Simulation summary

1. S (sulfur) (Cmme, #67): r2SCAN+D3(BJ) calculated smallest direct gap 1.264 eV
2. BeS4TeZn4 (R3m, #160), -1.2% uniaxial strain along [11-20]: optB86b-vdW (remark: doubtful: the gap is so narrow that the bands may be crossed or inverted) calculated smallest direct gap 0.086 eV
3. AsB2Sb (R3m, #160): HSE06 hybrid DFT calculated smallest direct gap 2.140 eV
4. AlAuHg2S4 (I-42m, #121): SCAN calculated smallest direct gap 0.162 eV
5. AlH5Rb2 (P4/mmm, #123), on the lattice of Cs2AlH5: SCAN calculated smallest direct gap 2.858 eV
6. Al2SeSi (I-42d, #122), on the lattice of Al2SiTe: HSE06 hybrid DFT calculated smallest direct gap 1.986 eV
7. M'-type yttrium tantalate, +1% biaxial strain in the (100) plane: CAM-B3LYP calculated smallest direct gap 9.293 eV; vs lab value: unstrained YTaO4 (C2/c): band gap 5.0 eV (transmittance)
8. CaCs2Te2 (Ibam, #72): DFT-LDA calculated smallest direct gap 2.231 eV
9. AgCl4Cu3 (I-42m, #121), -0.8% biaxial strain in the (001) plane: HSEsol calculated smallest direct gap 2.096 eV, energy relative to the unstrained cell 0.214 meV/atom, mean in-plane stress, positive in tension -0.209 GPa
10. Cu3S3SeV (R3m, #160), +0.75% uniaxial strain along [11-20]: vdW-DF3-opt2 calculated smallest direct gap 1.331 eV
11. CdMgO2 (R-3m, #166), +2.4% biaxial strain in the (0001) plane, other dimensions held: HSE06 hybrid DFT calculated smallest direct gap 3.156 eV
12. CsKCdS2 (P3m1): HSE06 hybrid DFT calculated smallest direct gap 1.734 eV
13. AlBN2 (Pmc2_1, #26), at 2 GPa: HSE06 hybrid DFT calculated smallest direct gap 6.127 eV
14. I6RhTlZn (P312, #149), on the lattice of TlCdRhI6: revPBE0 calculated smallest direct gap 2.961 eV
15. CaCdZn2S4 (Amm2): DD-r2SCANH calculated smallest direct gap 3.433 eV
16. CsF6HfTl (P312, #149): HSEsol calculated smallest direct gap 6.478 eV